Simulation summary

[r2SCAN] ordered Rb0.5Na0.5AuSe (Amm2): r2SCAN gap without the coupling = 1.91 eV
[r2SCAN] BaH2Br4 (Fdd2): r2SCAN gap without the coupling = 4.73 eV
[r2SCAN] KCdZnBr5 (C2/c): r2SCAN gap without the coupling = 3.26 eV
[r2SCAN] C13H10N2O6S (P-1): r2SCAN gap without the coupling = 2.03 eV
[r2SCAN] GaLaO3 (I4/mcm): r2SCAN gap without the coupling = 3.98 eV; vs expt.: GaLaO3 (Pnma): band gap 4.4 eV
[r2SCAN] HgAg2Cl4 (I-42m): r2SCAN gap without the coupling = 1.52 eV
[r2SCAN] Na2Zn2(C2O4)3·2H2O (P21/c): r2SCAN gap without the coupling = 3.81 eV
[r2SCAN] C8H13CdCl2N5O4 (P-1): r2SCAN gap without the coupling = 3.66 eV
[r2SCAN] WCsSbO6 (Ima2): r2SCAN gap without the coupling = 3.36 eV
[r2SCAN] SnGe3Se4 (Pmn21): r2SCAN gap without the coupling = 0.45 eV
[r2SCAN] Sr2CN2F2 (P-3m1): r2SCAN gap without the coupling = 4.12 eV
[r2SCAN] Dion–Jacobson Nb2LaRbO7 (P4/mmm): r2SCAN gap without the coupling = 2.08 eV
[r2SCAN] AlLiSi4O10 petalite: r2SCAN gap without the coupling = 6.06 eV
[r2SCAN] HfCuNS (R-3m): r2SCAN gap without the coupling = 1.12 eV
[r2SCAN] AuHgSe (C2/m): r2SCAN gap without the coupling = 0.36 eV
[r2SCAN] CdTiSiO5 (C2/c): r2SCAN gap without the coupling = 3.02 eV